Calculated properties

K<sub>5</sub>CuO<sub>2</sub>Te (space group P4/mmm, tetragonal) | PBEsol | min. optical phonon freq. at Γ (imag. as negative) 69.12 cm⁻¹
Sr2GeO4 (space group I4/mmm), +2% biaxial strain in the (001) plane | PBEsol+D3(BJ)-ATM (remark: without LO-TO splitting) | highest optical phonon frequency at Γ 587 cm⁻¹
La<sub>2</sub>AgCd<sub>3</sub> (space group P-6m2, hexagonal) | PBEsol | bulk modulus B<sub>0</sub> 57 GPa
Mg3VO4 (space group Cmmm) | PBEsol (remark: not the ground state) | ΔH<sub>f</sub> -2.4 eV atom⁻¹
Cd5Se2Te3 (space group R3m) | r2SCAN | volume 33 A^3/atom
Ru<sub>2</sub>Ni (space group I4/mmm, tetragonal) | r²SCAN+SOC | volume 13 A^3/atom
TiPdNiGa (space group F-43m) | OFR2 | average DOS within approximately ±0.2 eV of the Fermi level 0.808 states/eV per atom | ⟨v<sub>F</sub>⟩ 3.091 10⁵ m/s
Li<sub>2</sub>BaSe<sub>2</sub> (space group P-3m1, trigonal), cell parameters taken from Li<sub>2</sub>BaS<sub>2</sub> | PBEsol | min. optical phonon freq. at Γ (imag. as negative) 104.5 cm⁻¹
LiAu<sub>2</sub>BiCl<sub>6</sub> (space group R-3, rhombohedral) | HSE06 | calculated band gap E<sub>g</sub> 3.4 eV
InGaSb<sub>2</sub> (space group C222, orthorhombic) | PBEsol | calculated band gap E<sub>g</sub> 0.0 eV [measured: Ga0.5In0.5Sb (alloy, F-43m): band gap 0.34 eV]
PtCu<sub>2</sub> (space group Fm-3m, cubic) | PBEsol | ΔH<sub>f</sub> 0.4 eV atom⁻¹
FePtNi (space group I4mm, tetragonal), (110) in-plane biaxial strain of +0.8% | PBEsol | magnetization M 1.2 μB/atom
Ca<sub>3</sub>Sn<sub>2</sub>PbSe<sub>6</sub> (space group C2/m, monoclinic) | r2SCAN (remark: doubtful: the gap is so narrow that the bands may be inverted) | electron effective mass m* 0.08 m_e
Cu2GaAlSe3S (space group P1) | PBEsol | bulk modulus B<sub>0</sub> 76 GPa
NaAlSe<sub>2</sub> (space group C2/c, monoclinic), (001) in-plane biaxial strain of +1.6% | PBEsol | volume 25 A^3/atom
BaMn<sub>2</sub>Bi<sub>2</sub> (space group P-3m1, trigonal) | SevenNet-0 (machine-learned potential) (remark: not the ground state) | min. optical phonon freq. at Γ (imag. as negative) 30.79 cm⁻¹
V<sub>6</sub>Mo<sub>3</sub>MnCr<sub>2</sub> (space group Cmmm, orthorhombic), -1.2% uniaxial strain parallel to [010] | PBEsol | min. optical phonon freq. at Γ (imag. as negative) 157.1 cm⁻¹
Al<sub>4</sub>PAs<sub>2</sub>Sb (space group I-4, tetragonal) | r2SCAN | volume 24 A^3/atom
RhCu2Al3 (space group P-3m1) | r2SCAN | volume 13 A^3/atom
FePdPt<sub>2</sub> (space group P4/mmm, tetragonal), -0.75% uniaxial strain parallel to [110] | r2SCAN | average transverse strain 0.246 %
MgPt<sub>2</sub>In (space group P4/mmm, tetragonal) | LDA+SOC | average DOS within approximately ±0.2 eV of the Fermi level 0.282 states/eV per atom
AlNiP (space group P4/nmm, tetragonal) | HSE06 | min. optical phonon freq. at Γ (imag. as negative) 86.25 cm⁻¹
Na<sub>2</sub>ThSb<sub>2</sub> (space group P-3m1, trigonal) | PBEsol+D4+SOC | volume 30 A^3/atom
CsRbNa2BrCl3 (space group Cm) | PBEsol | shear modulus (VRH average) 8.60 GPa | Hill Young's modulus E<sub>H</sub> 22.09 GPa | ν (Hill average) 0.284 | longitudinal wave velocity of the polycrystalline aggregate 3.094 km/s | transverse wave speed c<sub>T</sub> in a polycrystalline solid 1.699 km/s
Cs<sub>2</sub>LiAlCl<sub>6</sub> (space group Fm-3m, cubic), (111) in-plane biaxial strain of +0.75% | vdW-DF-cx (remark: without LO-TO splitting) | highest optical phonon frequency at Γ 347 cm⁻¹
CrSi2-type tantalum digermanide, at 15 GPa | HSE12s | volume 15 A^3/atom [measured: TaGe2 (P6222) at ambient pressure: volume 15.79 Å³/atom (diffraction)]
Si<sub>4</sub>GeC<sub>3</sub> (space group P-43m, cubic), (001) in-plane biaxial strain of -0.8% | PET-MAD-S 1.6 (machine-learned potential) | min. optical phonon freq. at Γ (imag. as negative) 231.0 cm⁻¹
Sc2HfGa5 (space group I4mm) | PET-OMat-S (machine-learned potential) | min. optical phonon freq. at Γ (imag. as negative) 55.61 cm⁻¹
LaYSc<sub>2</sub>Sb<sub>2</sub> (space group Imma, orthorhombic) | LDA (remark: doubtful: it includes the strain energy of another functional's geometry) | ΔH<sub>f</sub> -0.9 eV atom⁻¹
KRbAl<sub>2</sub>Se<sub>4</sub> (space group Pm, monoclinic), cell parameters taken from KRbAl<sub>2</sub>S<sub>4</sub> | LDA | calculated minimum vertical band gap 2.946 eV
LiRbHgTe (space group F-43m) | WC | ΔH<sub>f</sub> -0.6 eV atom⁻¹
Ba3PtAu2Sb3 (space group R32) | PBEsol | volume 30 A^3/atom